Calculated properties

With optB86b-vdW, we obtain for monoclinic GeCl2 (P21/c) a volumetric mass density of 2.93 g/cm3.

Calculations on tetragonal CuGaSi2As4 (I-42m) with DFT-HSE06 yield a calculated lowest direct bandgap of 0.77 eV, a volumetric mass density of 4.80 g/cm3 and a formation energy ΔEcp relative to the most competing phases of 34 meV atom⁻¹.

With DFT-HSE06, we obtain for monoclinic W3O6(BO3)2 (P2) a calculated lowest direct bandgap of 3.81 eV.

With DFT-r2SCAN, we obtain for cubic Hg2Nb2O7 (Fd-3m) (remark: without LO-TO splitting) a highest phonon wavenumber at q = 0 (without LO–TO splitting) of 872 cm^-1.

Calculations on Na2SrZn (P4mm) with DFT-r2SCAN yield a heat of formation of 0.01 eV/atom.

Calculations on triclinic Tl3SbTe3 (P1) with r2SCAN, of the electrons alone, at long wavelengths yield an optical anisotropy Δn of 0.692 and a real part of the refractive index of 4.290.

Calculations on cubic HgAl2O4 (Fd-3m) with DFT-r2SCAN yield a volumetric mass density of 6.99 g/cm3, a formation energy ΔEcp relative to the most competing phases of 102 meV atom⁻¹ and a cohesion energy of 5.09 eV/atom.

Calculations on monoclinic Ag2TaNbO6 (P21/c) with DFT-r2SCAN yield a volumetric mass density of 7.99 g/cm3, a formation energy ΔEcp relative to the most competing phases of 10 meV atom⁻¹ and a cohesion energy of 5.87 eV/atom.

With DFT-r2SCAN, we obtain for hexagonal KSr2Cu2 (P-6m2) an electrical resistivity at 300 K of 8.6 μΩ·cm.

With optB86b-vdW, we obtain for monoclinic Te3I2 (C2/m) a magnetic moment of 0.00 μB/atom.

Calculations on monoclinic LiCuAs2 (P21/c) with DFT-r2SCAN yield an atomic volume of 17.6 Å^3/atom.

With r2SCAN+rVV10, we obtain for hexagonal RbScO2 (P63/mmc) a heat of formation of -3.01 eV/atom.

With HSE06+D3, we obtain for orthorhombic InSbS3 (Pnma) a heat of formation of -0.52 eV/atom.

With DFT-r2SCAN, we obtain for trigonal KAlMo2O8 (P-3m1) a magnetic moment of 0.00 μB/atom.

With DFT-r2SCAN, we obtain for monoclinic Sr3Ge2N2 (P21/m) a volumetric mass density of 4.63 g/cm3, a formation energy ΔEcp relative to the most competing phases of -10 meV atom⁻¹, a cohesion energy of 4.06 eV/atom and a density of states at the Fermi energy of 0.15 per eV per atom.

With r2SCAN+rVV10, we obtain for hexagonal RbMgSb (P63/mmc) a magnetic moment of 0.00 μB/atom.

With r2SCAN+rVV10, we obtain for LiBa2AgPo4 (P-4m2) a magnetic moment of 0.00 μB/atom.

Calculations on alpha-WP2 with DFT-r2SCAN yield a volumetric mass density of 9.25 g/cm3, a cohesion energy of 5.30 eV/atom and a density of states at the Fermi energy of 0.25 per eV per atom. Experimentally, WP2 (C2/m) has a density of 9.3 g/cm³ (α).

Calculations on NaCl-type SnSe with vdW-DF-cx yield an atomic volume of 26.6 Å^3/atom. In experiments on it, the volume is 27.27 Å³/atom (diffraction).

Calculations on tetragonal Cs2PdH2 (I4/mmm) with DFT-PBEsol yield a position of the strongest Raman peak above 50 cm⁻¹ of 84 cm^-1, a dS/dΩ of the strongest Raman line with ω > 50 cm⁻¹ of 880.5 10⁻⁹ per cm and steradian, a Raman efficiency summed over all non-longitudinal modes above 50 cm⁻¹ of 1511.2 10⁻⁹ per cm and steradian, an integrated intensity of the dominant Raman line normalised to the sum over all lines above 50 cm⁻¹ (LO lines excluded) of 58 % and a maximum zone-center phonon frequency without the nonanalytic correction of 1698 cm^-1.

Calculations on tetragonal TaNbW (I4mm) with DFT-r2SCAN yield a solar absorptance of a flat surface of 35 %, a T_vis (daylight, 200 nm thick film) of 0.0 %, an optical reflectance for 633 nm light of 55 %, a negative of the ratio of the real to the imaginary part of the permittivity at 633 nm of 0.01 and a 633 nm reflectivity contrast between light polarizations of 0 points.

With DFT-r2SCAN, we obtain for MgPd4In2Si (P4/mmm) a magnetic moment of 0.00 μB/atom.

Calculations on orthorhombic ScCoP (Pnma) with DFT-r2SCAN yield a magnetic moment of 0.29 μB/atom.

Calculations on V2B3 (Cmcm) with r2SCAN, from the optical spectrum yield a Drude plasma energy ħω_p of 4.62 eV.

With DFT-r2SCAN, we obtain for hexagonal Sc2Ni3Si (P63/mmc) a volumetric mass density of 5.98 g/cm3, a formation energy ΔEcp relative to the most competing phases of -37 meV atom⁻¹, a cohesion energy of 5.18 eV/atom and a density of states at the Fermi energy of 0.45 per eV per atom.

Calculations on hexagonal Fe3GeTe2 (P63/mmc) with DFT-PBE yield a heat of formation of -0.12 eV/atom.

Calculations on orthorhombic SnTe (Cmc21) with r2SCAN+rVV10 yield a volumetric mass density of 6.34 g/cm3, a formation energy ΔEcp relative to the most competing phases of 18 meV atom⁻¹ and a cohesion energy of 3.25 eV/atom. Measurements on SnTe (Fm-3m) find a density of 6.45 g/cm³ (298 K) and a cohesive energy of 568 kJ/mol (heats of formation).

With r2SCAN+rVV10, we obtain for triclinic Cs2SiSbP (P-1) a heat of formation of -0.55 eV/atom.

With r2SCAN+rVV10, we obtain for YNiSi3 (Cmmm) a solar absorptance of a flat surface of 47 %, a negative of the ratio of the real to the imaginary part of the permittivity at 633 nm of 0.00 and an optical reflectance for 633 nm light of 51 %.

Calculations on monoclinic HgZn3Ge2S8 (C2) with r2SCAN with independent particles and HSE06's gap yield an ion-clamped dielectric constant within the independent-particle approximation (IPA) of 5.64, a reciprocal dispersive power of 13.9, a variation of the optical absorption onset with polarisation of 0.06 eV, a maximum theoretical power conversion efficiency (PCE) of a solar absorber layer 500 nm thick of 3.0 % and a linear absorption coefficient at a wavelength of 589 nm of 0.00 per μm.

Calculations on ThGeO4 (I41/amd) (compare: mixture) with BEEF-vdW yield a DFT formation energy E_form (BEEF-vdW) of -2.793 eV/atom, a σ(ΔEf) over the BEEF-vdW ensemble of 0.249 eV/atom, a spread of ΔE = E − E(competing-phase mixture) of 39 meV atom⁻¹ and a share of ensemble functionals that energetically favor it over the mixture of competing phases of 92 %.

With HSE06+D3, we obtain for rhombohedral GaSiSe (R-3m) a magnetic moment of 0.00 μB/atom.